Simulation summary

InY2AlN4 [P3m1], P3m1 order with 40% unlike pairs / GGA-PBEsol / V/N 15 A^3/atom
Sc2MgHfO6 [No. 148], at a pressure of 3 GPa / r²SCAN / V/N 12 A^3/atom
Ge2In2STe4 [No. 160] / rev-vdW-DF2 / V/N 28 A^3/atom
GeSi5 [Imm2], at 2 GPa / DFT-LDA / V/N 19 A^3/atom
BaZnO2 [No. 152], (0001) biaxial strain, ε = +0.75% / rigid-ion Morse (force field) / V/N 17 A^3/atom [lab value: unstrained BaZnO2 (P3121): volume = 16.84 Å³/atom (diffraction)]
PbHfO3 [No. 99] / GGA-PBEsol / V/N 14 A^3/atom [lab value: PbHfO3 (Pbam): volume = 14.10 Å³/atom (100 K, diffraction)]
SnGeS2Se2 [P-3m1] / PBE+D3(BJ) / V/N 22 A^3/atom
NbMoSe4 [P-6m2], -1.2% biaxial strain in the (0001) plane / GFN1-xTB (tight binding) (remark: doubtful: it relaxed to a cell whose proportions differ from the given one's by over 8%) / V/N 18 A^3/atom